CHGNet 0.3.0 (machine-learned potential) gives KNbO3 (space group Pm-3m) (+2% biaxial strain in the (001) plane) an average volume per atom of 14 Å³ per atom. As measured, unstrained KNbO3 (P4mm) has a volume of 12.98 Å³/atom (diffraction).